1. Ba2BiTaO6 (P4/mmm): r2SCAN cell volume per atom 15.8 Å³/atom
2. sodium monosulfide (Na2S) (P6_3/mmc), pressurized to 2 GPa: PBE length of lattice vector a 4.608 Å, c lattice constant 6.340 Å, ρ 2.223 g/cm³, average nearest-neighbor distance ⟨dNN⟩ 2.806 Å, shortest S nearest-neighbour distance 2.660 Å, longest center-to-vertex distance in the S coordination polyhedron 2.660 Å; vs experimental value: Na2S (C1, Fm-3m) at ambient pressure: density = 1.856 g/cm³
3. ScInAlN3 (I4mm): rSCAN (remark: doubtful) electron effective mass 0.36 m_0
4. TaSi2CGe2 (P3m1), (0001) biaxial strain, ε∥ = -4.5%, ε⊥ = 0: PBE calculated band-gap energy 0.00 eV
5. ordered PbZr0.5Ti0.5O3 (P4mm), uniaxially strained by -1% along [001]: PBE lowest ω_opt(Γ) (< 0 if imaginary) 44.45 cm^-1, average high-frequency dielectric constant 6.229, directionally averaged long-wavelength refractive index 2.496, optical anisotropy Δn (ne − no) -0.086; vs experimental value: PbZr0.5Ti0.5O3 (alloy, P4mm): refractive index = 2.54 (film, ellipsometry at 633 nm); PbZr0.5Ti0.5O3 (perovskite, P4mm): electronic permittivity = 5.64 (film, spectroscopic ellipsometry)
6. SnPbSTe (Pmn2_1), under biaxial strain of -2% in the (010) plane: rev-vdW-DF2 longest center-to-vertex distance in the Pb coordination polyhedron 2.896 Å, strain component in the direction normal to (010) 0.474 %
7. BaS (P63/mmc), +1.6% uniaxial strain along [1-100]: PBE (remark: without LO-TO splitting) maximum zone-center phonon frequency (no LO-TO splitting) 234 cm^-1; vs experimental value: unstrained BaS (Fm-3m): highest zone-centre phonon = 150 cm⁻¹ (infrared reflection TO mode)
8. WSSe (Cm), +0.8% biaxial strain in the (100) plane: LDA (remark: doubtful) electron effective mass 0.50 m_0
9. rhombohedral elemental antimony (R-3m), (10-10) biaxial strain, ε∥ = -3%, ε⊥ = 0: vdW-DF-C09 (remark: doubtful) density of states N(E) averaged over approximately EF ± 0.2 eV 0.110 states/eV per atom
10. 6H-carborundum: GFN1-xTB (tight binding) cell volume per atom 11.3 Å³/atom; vs experimental value: volume = 10.36 Å³/atom (6-layer polytype, diffraction)
11. titanium aluminium carbide 312 (Ti3AlC2) (P6_3/mmc): LDA calculated band-gap energy 0.00 eV; vs experimental value: band gap = 0 eV (MAX phase, a metal, no gap)
12. Zn5S3Se2 (R3m), +2.4% uniaxial strain along [1-100], other dimensions held: LDA hole effective mass mh* harmonically averaged over directions 0.337 m_0, E(ε) − E(0) 4.077 meV atom⁻¹, σ_uniaxial (tensile > 0) 2.944 GPa
13. ordered Ta0.5Nb0.5P (P3m1): r2SCAN heat of formation -0.62 eV atom⁻¹
14. rock-salt columbium carbide (Fm-3m): RPBE cell volume per atom 11.4 Å³/atom; vs experimental value: volume = 11.16 Å³/atom (diffraction)
15. GeTiO4 (P321): MACE-MPA-0 (machine-learned potential) cell volume per atom 20.2 Å³/atom
16. ordered Mg0.375Zn0.625O (Pm), strained +1.5% in shear between [001] and [010]: PBE0@PBE calculated band-gap energy 4.01 eV
17. ordered In0.5Ga0.5P0.75As0.25 (R3m), under biaxial strain of -1.5% in the (0001) plane: PBEsol strain component in the direction normal to (0001) 0.836 %
18. aluminum orthoniobate (AlNbO4) (P2_1/c): PBE (remark: doubtful: it includes the strain energy of another functional's geometry) heat of formation -2.55 eV atom⁻¹
19. KInClBr (P4mm): MACE-MPA-0 (machine-learned potential) heat of formation -1.36 eV atom⁻¹
20. Fe2PtCo (Cmmm): LDA calculated band-gap energy 0.00 eV
21. CuSe (Cmcm): PBE+D3(BJ) length of lattice vector a 3.870 Å, lattice parameter b 7.040 Å, c lattice constant 16.86 Å, ρ 6.182 g/cm³, average nearest-neighbor distance ⟨dNN⟩ 2.346 Å, smallest separation between any copper atom and another atom 2.281 Å; vs experimental value: CuSe (klockmannite, P63/mmc): density = 6.122 g/cm³ (298 K, X-ray density)
22. Co2Ag2AlAs (P3m1), uniaxially strained by +1.5% along [0001]: optB86b-vdW cell volume per atom 15.0 Å³/atom
23. Heusler VNi2Sn (Fm-3m): SevenNet-0 (machine-learned potential) heat of formation -0.15 eV atom⁻¹
24. TaVN (P4/nmm): PET-OMAD-S (machine-learned potential) incompressibility 269 GPa
25. cubic barium zirconium oxide (Pm-3m): HSE06@PBE calculated band-gap energy 4.97 eV; vs experimental value: band gap = 4.93 eV (powder, diffuse reflectance)
26. BaMo6S8 (R-3), -1.6% biaxial strain in the (0001) plane: PBEsol length of lattice vector a 9.009 Å, c lattice constant 11.80 Å, ρ 5.820 g/cm³, average nearest-neighbor distance ⟨dNN⟩ 2.430 Å, shortest S nearest-neighbour distance 2.365 Å, longest center-to-vertex distance in the S coordination polyhedron 2.533 Å; vs experimental value: unstrained BaMo6S8 (rhombohedral, R-3): a = 9.31, c = 11.7 Å (hexagonal axes)
27. Sc6InN7 (R-3m), ε = -3% along [11-20], all other strain components zero: optB88-vdW (remark: doubtful: the gap is so narrow that the bands may be crossed or inverted) calculated smallest valence-to-conduction band gap at the same k-point 0.948 eV
28. PbSiP2 (P3m1), at 2 GPa: PBE+D3(BJ) lowest ω_opt(Γ) (< 0 if imaginary) 49.99 cm^-1
29. KCd4P3 (R-3m): r2SCAN lowest ω_opt(Γ) (< 0 if imaginary) 41.44 cm^-1
30. hexagonal trisodium antimonide: r2SCAN C33 50.66 GPa, C44 9.36 GPa, Hill-averaged Poisson ratio 0.231, polycrystalline longitudinal sound velocity 3.824 km s⁻¹, shear sound speed (polycrystalline) 2.261 km s⁻¹, Debye temperature from elastic constants 242.1 K
31. ScAl3O6 (Cm), on the lattice of ScGa3O6: PBEsol (remark: doubtful: this method may have relaxed the cell to another structure than the given one) hole effective mass mh* harmonically averaged over directions 1.075 m_0
32. NaAgAl2S4 (C2/m), pressurized to 1 GPa: PBE electron effective mass 0.25 m_0